Computed values

Formula	Space group	Case	measured	Theory	Result
perovskite barium tin oxide	-	-	smallest direct gap = 3.57 eV (cubic perovskite, single crystal, 300 K, STEM-EELS)	r2SCAN	calculated SOC-corrected minimum direct gap 2.00 eV
ordered PbZr0.75Ti0.25O3	Pm, No. 6	electrons as charge carriers	-	r2SCAN+SOC	Seebeck coefficient S at T = 900 K and doping concentration 1e+18 cm⁻³ -713 uV/K; Seebeck coefficient S at T = 900 K and doping concentration 1e+19 cm⁻³ -516 uV/K; Seebeck coefficient S at T = 900 K and doping concentration 1e+20 cm⁻³ -324 uV/K; Seebeck coefficient S at T = 900 K and doping concentration 1e+21 cm⁻³ -152 uV/K
lautite (CuAsS)	-	-	-	r2SCAN	centroid of the Cu-projected phonon DOS 126 1/cm; centroid of the As-projected phonon DOS 175 1/cm; centroid of the S-projected phonon DOS 268 1/cm
BiMnO(AsO4)	P-1	at 600 K	-	r2SCAN+U	median heat-carrier MFP 14 nm; median heat-carrier speed 2.2 km/s; median relaxation time τ of the heat carriers 6.0 ps
FeB4O7	P21/m	-	-	r2SCAN+U	centroid of the Fe-projected phonon DOS 204 1/cm; centroid of the B-projected phonon DOS 835 1/cm; centroid of the O-projected phonon DOS 609 1/cm
K5Li2EuF10	Pnma, No. 62	-	-	r2SCAN	vibrational free energy F_vib at T = 50 K 43 meV per atom; vibrational free energy F_vib at T = 100 K 40 meV per atom; vibrational free energy F_vib at T = 200 K 25 meV per atom; vibrational free energy F_vib at T = 298 K 1 meV per atom; vibrational free energy F_vib at T = 600 K -115 meV per atom; vibrational free energy F_vib at T = 1000 K -326 meV per atom
Sc6NbO12	R-3	-	-	r2SCAN	mean vibrational frequency 340 1/cm; ΘD from the first moment of the phonon DOS 651 K; widest gap in the phonon density of states 89 1/cm; vibrational energy at 0 K 63.1 meV per atom; heat capacity per unit mass at constant volume and 298 K 0.672 J/g·K
Ca3(SeO4)(TeO3)2	P2_1, No. 4	-	-	r2SCAN	static k value 9.4